Simulation summary

1. GST [Cm, no. 8], -2% biaxial strain in the (001) plane: SevenNet-l3i5 (machine-learned potential) cell volume per atom 31.5 Å^3/atom
2. ditantalum silicide [I4/mcm, no. 140], +1.5% biaxial strain in the (100) plane: GGA-PBEsol cell volume per atom 16.1 Å^3/atom
3. L10 NiFe [P4/mmm]: EAM (force field) cell volume per atom 11.3 Å^3/atom; vs expt.: volume 11.49 Å³/atom (diffraction)
4. As1 Ga1 In3 P3 [R3m, no. 160], -2% biaxial strain in the (0001) plane: MACE-MPA-0+D3(BJ) (machine-learned potential) cell volume per atom 24.5 Å^3/atom
5. As1 Cl1 Mg2 [R3m, no. 160], +1.5% biaxial strain in the (0001) plane: LAK cell volume per atom 27.2 Å^3/atom
6. Ba2 O6 Sn1 Ti1 [P4/mmm, no. 123], -3% biaxial strain in the (110) plane: PET-MAD-S 1.6 (machine-learned potential) cell volume per atom 12.9 Å^3/atom
7. P4 Si3 [P63/m, no. 176]: GGA-PBE cell volume per atom 21.9 Å^3/atom
8. Cu1 Li1 O2 [C2/m, no. 12], at 2.5 GPa: PET-OMAD-S+D3(BJ) (machine-learned potential) cell volume per atom 8.6 Å^3/atom
9. Al1 Ga1 N2 [P3m1, no. 156], P3m1 order with 50% unlike pairs: PET-OMAD-S (machine-learned potential) cell volume per atom 10.9 Å^3/atom
10. Ba2PbSnO6 [P4/mmm]: MACE-MPA-0 (machine-learned potential) cell volume per atom 15.6 Å^3/atom
11. F3 Mo2 P3 [Cmmm, no. 65], at 6 GPa: GGA-PBE cell volume per atom 19.5 Å^3/atom
12. B3 aluminum arsenide, -1.2% uniaxial strain along [001]: PBE+D3(BJ) cell volume per atom 22.8 Å^3/atom; vs expt.: unstrained AlAs (F-43m): volume 22.67 Å³/atom (diffraction)